Calculated properties

Formula; Symmetry; Case; Method; Remark; Result; observed
Mg2GeSiN4; P2_1; -; HSE06@PBE; -; calculated minimum direct band gap 4.971 eV; -
HfSiO4; I41/amd; +3.6% uniaxial strain along [100]; PBE; -; "c 5.956 angstrom; crystallographic density Dx 6.602 g/cm³; average nearest-neighbor distance ⟨dNN⟩ 1.726 angstrom; minimum distance from O to its nearest neighbors 1.643 angstrom; longest center-to-vertex distance in the O coordination polyhedron 1.644 angstrom; avg. transverse strain εT -0.538 %"; "unstrained HfSiO4 (hafnon, zircon type, I41/amd): density = 7 g/cm³; unstrained HfSiO4 (zircon, I41/amd): a = 6.572, c = 5.963 Å"
Co3Cu3Al2; R-3m; -; r2SCAN; doubtful; E_form -0.11 eV/atom; -
Mo4S7Se; Cm; -; LDA; -; calculated minimum direct band gap 1.445 eV; -
CdCoTa2O7; Ima2; -; r2SCAN; -; largest on-site spin moment 2.710 μ_B; -
VSn2S4Se2; P3m1; -; PBE+D3(BJ); -; "density of states N(E) averaged over approximately EF ± 0.2 eV 0.300 states/eV per atom; spin polarisation near the Fermi level 80.12 %; largest on-site spin moment 1.112 μ_B"; -
CuGa5S8; P-42m; on the lattice of CuGa5Se8; PBEsol; -; "average nearest-neighbor distance ⟨dNN⟩ 2.334 angstrom; average nearest-neighbor distance at the 3-coordinate S site 2.361 angstrom"; -
WZrS4; C2/m; at 3 GPa; PBE+D3(BJ); -; calculated electronic band gap 0.00 eV; -
ZrSiTe; P4/nmm; +1% biaxial strain in the (100) plane; PBE+D3(BJ); -; average volume per atom 20.8 Å³ per atom; unstrained ZrSiTe (P4/nmm): volume = 21.66 Å³/atom (295 K, diffraction)
YSc2Al3N6; C2/m; -; r2SCAN; doubtful: it includes the strain energy of another functional's geometry; E_form -1.62 eV/atom; -
Ge2SiN4; R3m; +4.5% biaxial strain in the (11-20) plane, other dimensions held; PBEsol; -; calculated electronic band gap 1.38 eV; -
AgNiSn; I4/mmm; -; r2SCAN; -; average volume per atom 16.8 Å³ per atom; -